Calculated properties

| crystal | space group | case | method | remark | calculated band gap [eV] | experiment |
|---|---|---|---|---|---|---|
| trigonal PtSSe5Sn2 | P3m1 | - | HSE | - | 0.71 | - |
| Cs2Ga2BiAsO | Cm | - | HSE | - | 0.91 | - |
| La2NiSb | Amm2 | on the lattice of Sc2NiSb | PBEsol+DMFT | - | 0.00 | - |
| trigonal LaLuO3 | P3m1 | at 3 GPa | r²SCAN | - | 4.57 | LaLuO3 (Pnma): optical gap = 5.6 eV (at an unstated temperature, on a single crystal) |
| chalcopyrite ZnGeP2 | I-42d | - | HSE12 | - | 2.14 | band gap = 2.2 eV (chalcopyrite, 0 K, direct) |
| rhombohedral Cl6HfMn | R-3 | - | HSE | - | 4.52 | - |
| tetragonal Ge7Si | P-4m2 | at 2 GPa | r²SCAN | - | 0.59 | - |
| AcSCl | F-43m | - | HSE | - | 4.76 | - |
| rhombohedral AsNb2P | R3m | - | PBEsol+DMFT | - | 0.00 | - |
| tetragonal Br2ClIK4 | I-4 | +1.5% biaxial strain in the (001) plane | HSEsol | - | 4.96 | - |
| CsCl-type RuV | - | - | MS1 | - | 0.00 | band gap = 0 eV (CsCl type, a metal, no gap) |
| monoclinic MoS4V | P2/m | - | DFT-LDA | - | 0.00 | - |
| cubic AuLi | P213 | - | vdW-DF-cx | - | 0.00 | - |
| rhombohedral AlGa2N5Sc2 | R3m | - | HSE | - | 2.55 | - |
| rhombohedral P2ScTi | R-3m | at 15 GPa | r2SCAN+D3(BJ) | - | 0.00 | - |
| B8P5Sb3 | Pm | - | HSE | - | 0.84 | - |
| Cd3ZnSeTe3 | Cm | - | r²SCAN | - | 0.90 | - |
| orthorhombic Al3Mo4Pt | Fmm2 | - | LAK | - | 0.00 | - |
| tetragonal AlB3N4 | P-4m2 | +3% uniaxial strain along [110], other dimensions held | DD-RSH-CAM | - | 5.42 | - |
| trigonal AlGa3In2P6 | P3m1 | - | r2SCAN+rVV10 | - | 1.16 | - |
| trigonal C2KPtRb | P3m1 | - | r2SCANh | - | 1.69 | - |
| Hf2CuIn | P4/mmm | - | rSCAN | - | 0.00 | - |
| rock-salt BaSe | Fm-3m | - | GW (G0W0@LDA) | - | 2.80 | band gap = 3.58 eV |
| CsLi2N | P1 | - | HSE | - | 1.43 | - |
| Ca2MgN2 | C2/m | on the lattice of Ca2MnN2 | HSE | - | 0.72 | - |
| rhombohedral KH3N3C3O3Cl | R3m | - | HSE | - | 6.23 | - |
| 15R-ZnS | R3m | +3% biaxial strain in the (0001) plane | mBEEF | doubtful: a label or description may not fit the structure that was computed | 2.81 | ZnS (sphalerite, F-43m): band gap = 3.8 eV (p-type) |
| tetragonal Al3BN2P2 | P-4m2 | +2.4% biaxial strain in the (001) plane, other dimensions held | HISS | - | 1.74 | - |
| LiZrNO | P-6m2 | - | MS2 | - | 1.81 | - |
| tetragonal CeFeGe3 | I4mm | -1% uniaxial strain along [001] | DFT-LDA | - | 0.00 | unstrained CeFeGe3 (BaNiSn3 type, I4mm): band gap = 0 eV (a metal, no gap) |
| monoclinic Ga2S3 | Cc | -1.5% uniaxial strain along [010], other dimensions held | HSE | - | 2.94 | unstrained Ga2S3 (Cc): band gap = 3.2 eV |
| monoclinic AgCaLaTe3 | P21/m | - | HSE | - | 1.35 | - |